First-principles data

Ti2Ta3WC3 (space group P3m1) by PET-OMAD-S (machine-learned potential) -> formation energy -0.61 eV per atom
ZrSe$_{3}$ (zirconium triselenide) (space group P2$_{1}$/m) by GFN1-xTB (tight binding) (remark: without LO-TO splitting) -> highest Γ-point phonon frequency 246 cm^-1; vs expt.: highest zone-centre phonon 302 cm⁻¹ (monoclinic quasi-1D ZrSe3, 300 K, Raman scattering)
HgCd$_{2}$Mg$_{2}$Te$_{5}$ (space group Imm2), -1.6% biaxial strain in the (100) plane by DFT (PBEsol) -> V/N 33.3 Å3/atom
2H-gallium antimonide by DFT (PBEsol) -> highest Γ-point phonon frequency of the simulation cell 220.8 cm^-1
Pb$_{2}$Hf (space group Cmcm) by TM -> V/N 24.4 Å3/atom
Mo$_{3}$WS$_{8}$ (space group P$\bar{6}$m2) by PET-OMAD-S+D3(BJ) (machine-learned potential) -> incompressibility 81 GPa
In4NP2Sb (space group P-4m2) by HSE06 hybrid DFT -> calculated energy gap 0.00 eV
In4N3As (space group Pmm2) by GFN1-xTB (tight binding) -> V/N 19.1 Å3/atom
ZnBe$_{3}$Se$_{4}$ (space group Amm2) by HSE06 hybrid DFT -> V/N 18.5 Å3/atom
ZnBaGe (space group P$\bar{6}$m2) by r2SCAN meta-GGA -> V/N 27.5 Å3/atom; vs expt.: ZnBaGe (P63/mmc): volume 27.68 Å³/atom (diffraction)
In$_{2}$Lu$_{6}$O (space group Fm$\bar{3}$m), on the lattice of Y6In2O by DFT-LDA -> calculated energy gap 0.00 eV
InFeMn$_{2}$ (space group F$\bar{4}$3m) by r2SCAN meta-GGA (remark: not the ground state) -> calculated energy gap 0.00 eV